[HSE] β-Ga2O3 [C2/m]: calculated band-gap energy = 4.18 eV; vs lab value: band gap = 4.87 eV (single crystal)
[r2SCAN+rVV10] Cu1 S2 Ti1 [R3m, no. 160]: calculated band-gap energy = 0.00 eV
[r²SCAN] Ca3IrO5 [P4/mmm]: calculated band-gap energy = 0.00 eV
[r²SCAN] L12 PdAu3 [Pm-3m]: calculated band-gap energy = 0.00 eV
[r²SCAN] Cu2 Ga5 N1 O2 [Pmm2, no. 25]: calculated band-gap energy = 0.00 eV
[HSE] Ac1 Ag1 Po2 [R-3m, no. 166]: calculated band-gap energy = 1.19 eV
[r2SCAN+U+rVV10] Bi1 Ni1 O6 Y2 [P1, no. 1]: calculated band-gap energy = 1.56 eV
[GW (G0W0 from r2SCAN)] Cs3Sb2Br9 [P-3m1], start: r²SCAN: calculated band-gap energy = 3.15 eV; vs lab value: optical gap = 2.66 eV (powder, exciton absorption peak)
[GGA-PBEsol] Co1 Nb1 V1 [Imma, no. 74]: calculated band-gap energy = 0.00 eV
[r²SCAN] Hf1 La2 O5 [Pnma, no. 62]: calculated band-gap energy = 4.59 eV
[r2SCAN+U] Cu1 Ni2 O4 [C2/c, no. 15]: calculated band-gap energy = 0.77 eV
[HSE] Ge1 K10 Mg1 S20 Sc8 [P2, no. 3]: calculated band-gap energy = 1.94 eV
[HSE] chalcopyrite In0.5Ga0.5As: calculated band-gap energy = 0.86 eV; vs lab value: In0.5Ga0.5As (alloy, F-43m): band gap = 0.75 eV
[HSE] B7 Br1 Ni3 O13 [F-43c, no. 219]: calculated band-gap energy = 4.56 eV
[HSE] CuNiF8 [P2/c]: calculated band-gap energy = 1.57 eV
[r²SCAN] Ba3 Cu2 Ga1 [P6_3/mcm, no. 193]: calculated band-gap energy = 0.00 eV